Calculated properties

When tetragonal gadolinium oxyselenide(101) in I4/mmm (10.9 Å film) is calculated with GGA-PBEsol, the net magnetic moment is 2.8 μB/atom.
When L21 Co2FeGe is calculated with GGA-PBE, the net magnetic moment is 1.4 μB/atom. When Co2FeGe (Fm-3m) is measured, the saturation moment per atom is 1.427 μB (polycrystal, 1.8 K, VSM).
We ran LDA on rhombohedral nickelic oxide in R-3c and found that its net magnetic moment is 0.0 μB/atom.
When hexagonal GaMn3(0001) in P6_3/mmc (6.1 Å film) is calculated with LDA, the net magnetic moment is 0.1 μB/atom.